Calculations on AlPtW₆ (P4/mmm, tetragonal) (lattice parameters set to W₆PtNi values) with PBEsol yield a calculated energy band gap of 0.0 eV. Calculations on SnNiPt₃Co₃ (Amm2, orthorhombic) with PBEsol+DMFT yield a calculated energy band gap of 0.0 eV. With PBEsol, we obtain for BiMgTlI₆ (P312, trigonal) a calculated energy band gap of 2.3 eV. With HSE06, we obtain for TeO3 (R-3c) (+4.5% shear strain between [1-100] and [11-20]) a calculated energy band gap of 2.9 eV. In experiments on unstrained TeO3 (R-3c), the band gap is 3.1 eV (reanalysis of a published diffuse reflectance spectrum).